Calculated properties

formula; space group; system; expt.; theory; remark; result
ordered InP₀.₅As₀.₅ (001); P2₁3; thickness t = 3.7 Å; -; r2SCAN; -; ionization potential 5.6 eV
WMoCSi; P3m1; neutral Si vacancy, 36-atom cell; -; PBEsol; -; DOS near E_F (about ±0.4 eV) 0.474 states/eV per atom
YPb₂VO₆ (010); Amm2; thickness t = 9.3 Å; -; vdW-DF; doubtful: it includes the strain energy of another functional's geometry; surface energy per unit area 0.7 J/m²
hcp Al (10-10); -; thickness t = 7.4 Å; Al (Fm-3m): mean surface energy = 1.14 J/m² (in ultra high vacuum or helium); PW91; doubtful: it includes the strain energy of another functional's geometry; surface energy per unit area 0.7 J/m²
TiMo; C2/m; -; -; LDA; -; formation energy per atom -0.1 eV atom⁻¹
ZnSe (110); -; thickness t = 12.0 Å; electron affinity = 4.12 eV ((110) face, photoemission ionisation energy minus band gap); PBEsol; -; conduction band minimum below the vacuum level 3.9 eV
BiSb₃Se₃Te₃; Cm; free-standing 2D crystal, 2-layer-thick film; -; HSE06; -; computed lowest direct bandgap 0.628 eV
ordered Sn₀.₁Si₀.₄Ge₀.₅; R3m; neutral Ge vacancy (site 4 of 5), 30-atom simulation cell; -; GFN1-xTB (tight binding); -; DOS near E_F (about ±0.4 eV) 0.307 states/eV per atom